According to HSE06, cubic AlRh2Zn in #225 (under uniaxial strain of -1% in the [001] direction) has an electronic density of states near the Fermi level (within about 0.2 eV) of 0.216 states/eV per atom, an average Fermi velocity of 10.12 10⁵ m/s, an E(ε) − E(0) of 0.997 meV/atom and a uniaxial tensile stress (negative in compression) of -2.454 GPa.

According to r2SCAN, rhombohedral Be2Mg2Se3Te in #160 (under uniaxial strain of +1% in the [1-100] direction) has a mean atomic volume of 23.3 Å3/atom.

At the WC level, CrCoPd2 in P4/mmm shows a calculated bandgap of 0.00 eV.

According to r2SCAN, hexagonal titanium monoxide in #189 has a cell parameter a of 4.980 Å, a c-axis length of 2.865 Å, a volumetric mass density of 5.169 g/cm3, a mean nearest-neighbour distance of 2.008 Å and a Ti–neighbour distance averaged over the 3 closest atoms of 2.052 Å. In the lab, it shows a = 4.994, c = 2.877 Å (single crystal, X-ray diffraction). In the lab, TiO (NaCl structure, Fm-3m) shows a density of 4.93 g/cm³ (about 16% of lattice sites vacant).

According to GW (G0W0 from r2SCAN), orthorhombic magnesium metasilicate in #72 (sheared by +1.12% between the [001] and [010] axes) has a calculated bandgap of 7.38 eV. Measurements on unstrained MgSiO3 (enstatite, Pbca) find a band gap of 8.8 eV (300 K, normal-incidence specular reflectance).

At the PBEsol+U level, PbSn2ZnS4 in Cm (+1.5% biaxial strain in the (100) plane) shows a calculated bandgap of 1.13 eV.

At the HSE06 level, tetragonal Nb3Ta4 in #139 shows an electronic density of states near the Fermi level (within about 0.2 eV) of 1.191 states/eV per atom.

According to r2SCAN+SOC, orthorhombic Ba2BiIn6Sb in #38 (remark: doubtful: it includes the strain energy of another functional's geometry) has a formation energy per atom of -0.45 eV atom⁻¹.

According to PET-OMAD-S (machine-learned potential), tetragonal C3Ge2Si5 in #119 has a frequency of the lowest Γ-point optical mode (negative values denote imaginary frequencies) of 41.99 cm⁻¹.

According to PBEsol, GaAlNP in R3m (remark: without LO-TO splitting) has a highest-frequency Γ mode without LO–TO splitting of 667 cm⁻¹.

At the PBEsol level, rhombohedral CaGeO6Y2 in #148 shows a mean atomic volume of 12.5 Å3/atom.

According to HSE06, orthorhombic CrNb3V2 in #65 has a mean atomic volume of 15.2 Å3/atom.

At the r2SCAN level, tetragonal Ge2La2NSc2 in #139 shows a mean atomic volume of 22.1 Å3/atom.

At the LDA level, Ag2GeS3 in Cc (-1% biaxial strain in the (010) plane) shows a calculated bandgap of 0.41 eV. Measurements on unstrained Ag2GeS3 (Cmc21) find a band gap of 1.98 eV (optical absorption edge).

At the PBEsol level, orthorhombic Al2BiO8Sb in #71 shows an effective mass of electrons of 0.19 m₀.

According to MACE-MPA-0 (machine-learned potential), monoclinic Na2O5Sn2 in #12 has a formation energy per atom of -1.66 eV atom⁻¹.

At the mTASK level, tetragonal BaF2MgS in #99 shows an effective mass of electrons of 0.51 m₀.

At the r2SCAN level, orthorhombic B2MoSc in #38 shows an e-ph coupling constant of 0.315 and an electron MFP at 300 K of 8.275 nm.

At the HSE06 level, Li2ClBr in R-3m shows a calculated bandgap of 6.36 eV.

According to r2SCAN, orthorhombic Al2GaP3 in #71 has a volumetric mass density of 3.672 g/cm3, a mean nearest-neighbour distance of 2.520 Å, a cell parameter a of 3.589 Å, a b-axis lattice constant of 5.053 Å, a c-axis length of 10.80 Å and an average distance from the P site to its 6 nearest neighbors of 2.537 Å.

At the HSE06 level, Ca2OTe in P4/nmm shows a calculated minimum direct band gap of 2.798 eV.

According to AFQMC, rhombohedral rubidium dibromoiodide in #166 has an atomisation energy per atom of 2.239 eV atom⁻¹.

At the HISS level, tetragonal Cu4IrRh in #123 shows a calculated bandgap of 0.00 eV.

At the PBEsol level, monoclinic ClNSrZn in #8 shows a highest Gamma-point phonon wavenumber of the calculated cell of 471.8 cm⁻¹.

According to AM05, tetragonal Ca3Se4Sn in #123 (ε_biax = -2.4% in the (001) plane, all other strains zero) has a calculated bandgap of 0.28 eV.

According to PBEsol, orthorhombic potassium tantalate in #65 has a formation energy per atom of -2.70 eV atom⁻¹. As measured, KTaO3 (perovskite, Pm-3m) has a formation enthalpy of -1408 kJ/mol (powder, calorimetry).

At the MACE-MPA-0+D3(BJ) (machine-learned potential) level, orthorhombic BiIZn in #63 (under uniaxial strain of -1.6% in the [001] direction) shows an E(ε) − E(0) of 0.669 meV/atom and a uniaxial tensile stress (negative in compression) of -0.392 GPa.

According to r2SCAN+D3(BJ), trigonal Ba2CaO9SrTa2 in #164 has a calculated bandgap of 3.85 eV.

According to LDA, rhombohedral BeHg3S3Te in #160 (-2.4% uniaxial deformation along [1-100], cell otherwise fixed) has a calculated minimum direct band gap of 0.484 eV.

At the WC level, sellaite (magnesium fluoride) shows a calculated bandgap of 6.99 eV. In experiments on it, the band gap is 12.4 eV (reflectance).

At the rev-vdW-DF2 level, cubic AgCu7 in #225 shows a formation energy per atom of 0.05 eV atom⁻¹.

At the PBEsol level, orthorhombic Au2Si5Sr2Zn in #38 (under uniaxial strain of -1% in the [100] direction) shows a calculated bandgap of 0.00 eV.